First-principles data

With HSE06, we obtain for Pd9AlIn2 [Immm, #71] an atomic volume of 15.5 Å^3/atom.

Calculations on Tl3In2Cl2Br3 [Cm, #8] (-2.4% equibiaxial strain in (001)) with LDA yield an atomic volume of 31.4 Å^3/atom.

Calculations on CsRb2KH4 [P4/mmm, #123] with N12 yield an atomic volume of 27.5 Å^3/atom.

With SevenNet-0 (machine-learned potential), we obtain for Sr2CaAg3 [P4/mmm, #123] an atomic volume of 29.0 Å^3/atom.

Calculations on Ag2ZnGeTe4 [I-42m] with LDA yield an atomic volume of 29.3 Å^3/atom.

With PBEsol, we obtain for Cd2Sn2As3Sb [C2] an atomic volume of 29.4 Å^3/atom.

Calculations on TiZrMo2Si2 [I4mm, #107] with MACE-MPA-0 (machine-learned potential) yield an atomic volume of 16.3 Å^3/atom.

When MgWO4 (P2/c) is measured, the volume is 10.98 Å³/atom (diffraction). With PBEsol, we obtain for MgWO4 [Cmcm] an atomic volume of 13.3 Å^3/atom.

In experiments on K2WO4 (C2/m), the volume is 18.36 Å³/atom (diffraction). Calculations on dipotassium tungstate [I-42m, #121] with MACE-MPA-0 (machine-learned potential) yield an atomic volume of 26.6 Å^3/atom.

With PBEsol+D3(BJ), we obtain for CsSnGaCl6 [P312] an atomic volume of 32.1 Å^3/atom.

Calculations on RbLiWO4 [I-4, #82] with LDA yield an atomic volume of 16.5 Å^3/atom.

Calculations on TlScF6 [R-3, #148] (+2.4% uniaxial strain parallel to [0001]) with WC yield an atomic volume of 16.1 Å^3/atom.

Calculations on SrAlF6 [Fm-3m, #225] with r²SCAN yield an atomic volume of 18.6 Å^3/atom.

With revTPSS, we obtain for CaPdH6 [R-3m, #166] an atomic volume of 9.0 Å^3/atom.

Calculations on Pd5SnAs [P4/mmm] with rVV10 yield an atomic volume of 17.2 Å^3/atom.

Calculations on ZrMoRu [I4mm, #107] with PBEsol yield an atomic volume of 16.5 Å^3/atom.